NH4BAsO4F (Cc): calculated and measured properties

Volume
- calculated, r2SCAN+rVV10: 9.23 Å³/atom
- lab: 9.57 Å³/atom (293 K, diffraction)